Compound, Space group, Method, Remark, Formation enthalpy [eV atom⁻¹], expt.
HfZrC2, "P4/mmm, no. 123", revPBE, -, -0.95, -
TaMoN, "P3m1, no. 156", r2SCAN, -, -0.51, -
OsS2, "P4_2/mnm, no. 136", PW91, -, -0.20, OsS2 (Pa-3): formation enthalpy = -34.9 kcal/mol (298 K)
Sc4Se3N, "Pm-3m, no. 221", PBE, -, -1.34, -
Nb3MoN4, "P-6m2, no. 187", r2SCAN, -, -1.03, -
ZrVWC2, "R3m, no. 160", PET-OMat-S (machine-learned potential), -, -0.41, -
CsCl-type HfRu, -, PBE+SOC, -, -0.79, formation enthalpy = -184 kJ/mol (by calorimetry)
ZrTi2B6, "R-3m, no. 166", PBE, -, -1.01, -
In3GaSb4, P-43m, LDA, -, -0.10, -
TiTaVC2, R3m, PBEsol, -, -0.66, -
Ta2RuAl5, P4/mmm, MACE-MPA-0 (machine-learned potential), -, -0.24, -
Ta2Ag, "P-3m1, no. 164", PBEsol, -, 0.37, -
rock-salt ZnO, "Fm-3m, no. 225", PBE, -, -1.27, "ZnO (P63mc): formation enthalpy = -350.46 kJ/mol (single crystal, 298.15 K, calorimetry)"
LiCu2Ge, "Fm-3m, no. 225", r2SCAN, doubtful: it includes the strain energy of another functional's geometry, -0.17, -
WNb, "Pm-3m, no. 221", PBEsol, -, -0.04, -
TiZn3, "Fm-3m, no. 225", rev-vdW-DF2, -, -0.10, -
Pt7Cu, Fm-3m, PBE, -, -0.07, -
Na2Au, "I4/mcm, no. 140", SevenNet-0 (machine-learned potential), -, -0.29, -
chalcopyrite AgInTe2, -, vdW-DF-C09, -, -0.14, "formation enthalpy = -0.2982 eV/atom (powder, 298 K, solid-state EMF at 420-489 K)"
ScAu2In, "Fm-3m, no. 225", PBEsol, -, -0.66, -
GeSiC2, "P-4m2, no. 115", PBE, -, 0.11, -
Heusler ScNi2Sn, "Fm-3m, no. 225", r2SCAN, -, -0.55, -
TiW7, "Im-3m, no. 229", PBE, -, -0.06, -
Ga2InAs2Sb, "I-4m2, no. 119", optB88-vdW, -, -0.23, -
AuInSn, "P4/nmm, no. 129", LDA, doubtful: it includes the strain energy of another functional's geometry, -0.15, -
W2IrCu, "Pmm2, no. 25", PBE, -, 0.02, -
Ta2NbC3, I4/mmm, MACE-MPA-0 (machine-learned potential), -, -0.61, -
TiHfC2, P4/mmm, PBEsol, -, -0.90, -
NaInSe2, "I4/mcm, no. 140", SCAN, doubtful: it includes the strain energy of another functional's geometry, -0.93, -
SnCdSe2, "R-3m, no. 166", TPSS, doubtful: it includes the strain energy of another functional's geometry, -0.49, -
VWN2, "Imm2, no. 44", PBE, -, -0.74, -
HfAl3B8, P6/mmm, optB88-vdW, doubtful: it includes the strain energy of another functional's geometry, -0.20, -